Simulation summary

We ran r2SCAN+D4 on Ag₂S (#166) and found that its net spin moment is 0.00 μB per atom. We ran r2SCAN on VW₈Os (#139) and found that its net spin moment is 0.00 μB per atom. We ran r2SCAN+U on LiMg2FeO4 (I4/mmm) and found that its net spin moment is 0.00 μB per atom. When Na₂MnSiO₄ (#7) is calculated with r2SCAN+U, the net spin moment is 0.00 μB per atom. When W9O25Cl4 (Pc) is calculated with r2SCAN, the net spin moment is 0.00 μB per atom. When TlBSe₃ (#9) is calculated with HSEsol, the net spin moment is 0.00 μB per atom. When CaMoF₆ (#225) is calculated with HSE06, the net spin moment is 0.00 μB per atom. When LaRuI (#164) is calculated with r2SCAN+rVV10, the net spin moment is 0.15 μB per atom. We ran PBE on hexagonal YSF and found that its net spin moment is 0.00 μB per atom. We ran r2SCAN on Fe₆PtGa (#225) and found that its net spin moment is 2.13 μB per atom. When delafossite CuFeO2 (R-3m) is calculated with PBE, the net spin moment is 0.00 μB per atom. As measured, CuFeO2 (R-3m) has a saturation moment per atom of 1.25 μB (delafossite, rhombohedral, powder, in a saturating field, 8 K, pulsed-field magnetization). When Au₂Ga₃Sn (#224) is calculated with r2SCAN, the net spin moment is 0.00 μB per atom. When TlSbF₆ (#148) is calculated with r2SCAN+rVV10, the net spin moment is 0.00 μB per atom. When RuReO₄ (#4) is calculated with PBEsol, the net spin moment is 0.00 μB per atom. We ran HSE06 on Cs₂NaI (#166) and found that its net spin moment is 0.00 μB per atom. We ran PBE on Ta₅Pd₄Si₄ (#87) and found that its net spin moment is 0.00 μB per atom. When LiFeTeBr (#129) is calculated with r2SCAN, the net spin moment is 0.00 μB per atom. When Hf₂S₃ (#12) is calculated with r2SCAN, the net spin moment is 0.00 μB per atom. When La2PdSe4 (I-42d) is calculated with r2SCAN+rVV10, the net spin moment is 0.00 μB per atom. When ordered Cs₀.₅Na₀.₅Br (#123) is calculated with r2SCAN+rVV10, the net spin moment is 0.00 μB per atom. When NaV₂O₄ (#10) is calculated with r2SCAN (remark: the magnetic order is undecided), the net spin moment is 0.43 μB per atom. We ran r2SCAN on NiPt(CN)₄ (#65) and found that its net spin moment is 0.00 μB per atom. When Zr₂ON₂ (#70) is calculated with r2SCAN, the net spin moment is 0.00 μB per atom. We ran r2SCAN on RbTl₂TaS₄ (#121) and found that its net spin moment is 0.00 μB per atom. When CoMnN₂ (#115) is calculated with r2SCAN, the net spin moment is 0.01 μB per atom. When ScWCl₆ (#225) is calculated with r2SCAN+rVV10, the net spin moment is 0.00 μB per atom. When Rb₂OsNbO₆ (#166) is calculated with r2SCAN, the net spin moment is 0.00 μB per atom. When RaSrSn (#62) is calculated with r2SCAN, the net spin moment is 0.00 μB per atom. We ran r2SCAN on KAuMoS4 (I-4) and found that its net spin moment is 0.00 μB per atom. When ZrGeTe₄ (#36) is calculated with r2SCAN, the net spin moment is 0.00 μB per atom. We ran r2SCAN+rVV10 on K3NaMnO3I2 (C2/m) and found that its net spin moment is 0.00 μB per atom. When Li5TlS4 (Pmm2) is calculated with r2SCAN, the net spin moment is 0.00 μB per atom.